Computed values

[HSE06] AgAuSn4Bi6 [No. 1]: computed band-gap energy = 0.0 eV
[r2SCAN] CuAu-ordered CGSe: computed direct band gap = 0.227 eV [experimental value: CuGaSe2 (chalcopyrite, I-42d): band gap = 1.72 eV]
[WC] B3GaP4 [No. 156]: computed band-gap energy = 0.0 eV
[MACE-MPA-0 (machine-learned potential)] LuIr3B2 [No. 191]: E_form = -0.7 eV/atom
[PET-OMat-S+D3(BJ) (machine-learned potential)] W2SnS3Se3 [Cm], -0.8% biaxial strain in the (001) plane: total energy per atom referenced to zero strain = 1.296 meV/atom, mean in-plane stress σ∥ (positive = tensile) = -1.270 GPa
[PET-MAD-S 1.6 (machine-learned potential)] Zr2Se [No. 194] (remark: without LO-TO splitting): ω_max(Γ) = 229 cm-1
[PBEsol] cubic aluminium nitride [No. 216], at 6 GPa: cell volume per atom = 10 Å³/atom [experimental value: AlN (P63mc) at ambient pressure: volume = 10.43 Å³/atom (diffraction)]
[PBEsol] CaAg3B [No. 187], with the lattice vectors of CaPt3B: bulk resistivity × MFP, c direction = 5.728 10⁻¹⁶ Ω m²
[HSE06] BaTaRuAs2 [I-4m2]: mean density of states in a window of roughly ±0.2 eV centred on EF = 0.387 states/eV per atom
[PBEsol] CaZrGa [P4/nmm]: mass density = 4.496 g/cm^3, average nearest-neighbor distance ⟨dNN⟩ = 2.900 Å, cell parameter a = 4.479 Å, c = 7.400 Å, Zr-site bond length averaged over the 4 nearest neighbours = 2.799 Å
[HSE06] ZrGaAl2 [No. 139]: cell volume per atom = 17 Å³/atom
[r2SCAN] GaAl3AsSb3 [No. 160], uniaxially strained by +3% along [1-100]: computed direct band gap = 0.380 eV
[r2SCAN] w-boron nitride [No. 186], uniaxially strained by -3% along [11-20]: ⟨ε⊥⟩ = 0.275 %
[PET-OMat-S (machine-learned potential)] Sc2Ag2C [No. 166]: incompressibility = 80 GPa
[r2SCANh] indium orthovanadate [No. 216]: computed band-gap energy = 5.1 eV
[HSEsol] cuprous nitrate [No. 167]: computed direct band gap = 1.932 eV, reciprocal of the direction-averaged inverse hole effective mass = 2.830 mₑ, Voigt–Reuss–Hill shear modulus = 13.19 GPa, Hill Young's modulus EH = 37.05 GPa, elastic tensor component C11 = 103.5 GPa, elastic tensor component C12 = 71.98 GPa
[r2SCAN+SOC] MgPd4Zn2Ga [P4/mmm]: mean density of states in a window of roughly ±0.2 eV centred on EF = 0.287 states/eV per atom
[HSE06] Y4ZrNbZn6 [No. 12]: computed band-gap energy = 0.0 eV
[MACE-MPA-0 (machine-learned potential)] Mg2WRh3 [No. 123]: E_form = -0.4 eV/atom
[LDA] Sr2HfZrO6 [No. 6]: effective mass of electrons = 0.54 mₑ
[HSE12] Ti3ZnAl2 [No. 123] (remark: without LO-TO splitting): ω_max(Γ) = 311 cm-1
[revTPSS] WMoVC3 [No. 174]: computed band-gap energy = 0.0 eV
[SCAN] ruthenium dinitride [No. 58], uniaxially strained by +3% along [001] (remark: doubtful: the average over energy may be far from the value at the Fermi level itself, and can even change the other way): mean density of states in a window of roughly ±0.2 eV centred on EF = 0.376 states/eV per atom
[rev-vdW-DF2] Na2YBiO4 [No. 10]: effective mass of electrons = 0.46 mₑ
[N12] NaGeAs [No. 160]: reciprocal of the direction-averaged inverse hole effective mass = 0.349 mₑ, Voigt–Reuss–Hill shear modulus = 23.79 GPa, Hill Young's modulus EH = 58.18 GPa, elastic tensor component C11 = 90.19 GPa, elastic tensor component C12 = 17.43 GPa
[r2SCAN] NbTiMo2 [No. 216]: mean density of states in a window of roughly ±0.2 eV centred on EF = 1.061 states/eV per atom, avg. Fermi velocity vF = 5.247 10⁵ m/s, Drude ħω_p (rms average over x, y and z) = 7.549 eV, direction-averaged ρλ = 5.303 10⁻¹⁶ Ω m²
[MACE-MPA-0+D3(BJ) (machine-learned potential)] Sc2Si4O11 [No. 2]: lowest q = 0 optical phonon frequency ν_opt (minus sign if imaginary) = -126.8 cm-1
[PBEsol] MgLa2TiO6 [No. 148]: computed direct band gap = 3.318 eV
[PBEsol] orthorhombic perovskite lanthanum gallium oxide, applied [001]–[010] shear of +1.5%: lowest q = 0 optical phonon frequency ν_opt (minus sign if imaginary) = 74.90 cm-1
[HSE06] Pd3CoAg2 [No. 123]: net magnetic moment μ = 0.5 μ_B/atom
[r2SCAN+rVV10] Zr2S3Te [No. 156], +1% biaxial strain parallel to (0001): mean density of states in a window of roughly ±0.2 eV centred on EF = 0.198 states/eV per atom, total energy per atom referenced to zero strain = 1.993 meV/atom, mean in-plane stress σ∥ (positive = tensile) = 1.347 GPa
[LDA (VWN)] 2H-aluminum monophosphide, at 1.5 GPa: computed direct band gap = 2.322 eV [experimental value: AlP (zincblende, F-43m) at ambient pressure: smallest direct gap = 3.63 eV (4 K, optical)]